1. ordered Sc<sub>0.5</sub>Al<sub>0.5</sub>N(110) slab [#123], film 4.3 angstroms in thickness: DFT-PBE electron affinity (EA) 2.5 eV
2. GeI<sub>2</sub> [#166], sheet, 1L: PBE0@PBE electron affinity (EA) 3.1 eV
3. Sr<sub>3</sub>GaN<sub>3</sub>(0001) slab [#176], film 8.1 angstroms in thickness: DFT-PBEsol electron affinity (EA) 2.8 eV
4. InGaNAs(11-20) slab [#156], film 7.6 angstroms in thickness: DFT-PBE electron affinity (EA) 4.6 eV
5. CaMg<sub>2</sub>Sb<sub>2</sub>(0001) slab [#164], film 7.5 angstroms in thickness: HSE06@PBE electron affinity (EA) 2.0 eV
6. LiInO<sub>2</sub>(100) slab [#141], film 6.5 angstroms in thickness: DFT-PBEsol electron affinity (EA) 3.6 eV
7. ordered Si<sub>0.25</sub>Ge<sub>0.75</sub>(11-20) slab [#156], 6.0-Å-thick slab passivated with hydrogen: DFT-PBE electron affinity (EA) 3.1 eV
8. SnSSe [#8], sheet, 1L: PBE+D3(BJ) (remark: doubtful) electron affinity (EA) 5.2 eV
9. ordered Na<sub>2</sub>Zn<sub>0.5</sub>Cd<sub>0.5</sub>S<sub>2</sub>(001) slab [#23], film 5.4 angstroms in thickness: DFT (LDA) electron affinity (EA) 3.0 eV
10. wurtzite SiGe [P63mc], (11-20) surface, 5.9 Å film, hydrogen-capped: HSE06@PBE electron affinity (EA) 2.7 eV
11. AuAlTe<sub>2</sub>(11-20) slab [#156], film 8.8 angstroms in thickness: DFT (LDA) electron affinity (EA) 4.1 eV
12. zinc-blende InBi(110) slab, film 4.8 angstroms in thickness: DFT-PBEsol electron affinity (EA) 3.7 eV
13. MgSc<sub>2</sub>GeO<sub>6</sub>(010) slab [#14], film 5.3 angstroms in thickness: DFT-HSE06 electron affinity (EA) 2.5 eV
14. GaAs, (110) film, t ≈ 8 Å, outermost As atoms replaced with N: DFT-PBEsol electron affinity (EA) 5.0 eV
15. Al<sub>2</sub>NP(11-20) slab [#156], film 5.2 angstroms in thickness: DFT-PBE electron affinity (EA) 4.0 eV
16. ordered Hf<sub>0.5</sub>Ti<sub>0.5</sub>O<sub>2</sub>(100) slab [#113], film 7.1 angstroms in thickness: DFT-PBEsol electron affinity (EA) 5.0 eV
17. CaHgF4 [Cmmm], (100) surface, 10.9 Å film: HSE06@PBE electron affinity (EA) 5.5 eV
18. 3C-SiC [F-43m], (110) surface, 9.2 Å film, hydrogen-capped: HSE06@PBE electron affinity (EA) 2.7 eV
19. tetradymite-type Sb<sub>2</sub>SeTe<sub>2</sub>, sheet, 2-layer stack: r²SCAN+D4 electron affinity (EA) 4.3 eV
20. Al<sub>3</sub>PN<sub>2</sub>(110) slab [#36], film 15.1 angstroms in thickness: PBE+D3(BJ) electron affinity (EA) 3.3 eV
21. scheelite LuVO<sub>4</sub>(001) slab, film 8.2 angstroms in thickness: DFT-PBEsol electron affinity (EA) 4.9 eV
22. ordered GeS<sub>0.5</sub>Se<sub>0.5</sub> [#26], sheet, 3-layer stack: optB88-vdW (remark: doubtful) electron affinity (EA) 3.6 eV
23. SrMg<sub>2</sub>FeH<sub>8</sub>(10-10) slab [#164], film 11.7 angstroms in thickness: DFT-PBEsol (remark: doubtful) electron affinity (EA) 2.4 eV
24. InScO<sub>3</sub>(001) slab [#12], film 13.1 angstroms in thickness: BLYP electron affinity (EA) 3.5 eV
25. MgBe<sub>3</sub>O<sub>4</sub>(11-20) slab [#156], film 7.2 angstroms in thickness: HSE06@PBE electron affinity (EA) 1.8 eV
26. BiSb<sub>3</sub>Te<sub>6</sub> [#6], sheet, 2-layer stack: PBE+D3(BJ) electron affinity (EA) 4.3 eV
27. PbBr<sub>2</sub> [#186], sheet, 1L: rVV10 electron affinity (EA) 4.5 eV
28. TiPdSi(110) slab [#216], film 10.3 angstroms in thickness: HSE03 (remark: doubtful: the step to a band edge, which was taken from another method's bands, may not hold here) electron affinity (EA) 3.9 eV
29. LiC [Immm], (100) surface, 10.9 Å film: LAK electron affinity (EA) 2.5 eV
30. rutile (TiO<sub>2</sub>), (101) surface plane, film 10.0 angstroms in thickness: DFT-PBE electron affinity (EA) 4.6 eV; vs experiment: TiO2 (rutile, P42/mnm): electron affinity 3.9 eV (approximate)
31. orthorhombic GeS [Pnma], sheet, 1 layer: DFT-PBE electron affinity (EA) 3.2 eV; vs experiment: GeS (Pnma): electron affinity 4.11 eV (photoemission ionisation energy minus band gap)
32. γ-GaSe [R3m], sheet, 3 layers: rev-vdW-DF2 (remark: doubtful) electron affinity (EA) 4.4 eV; vs experiment: GaSe (phase not stated): electron affinity 3.35 eV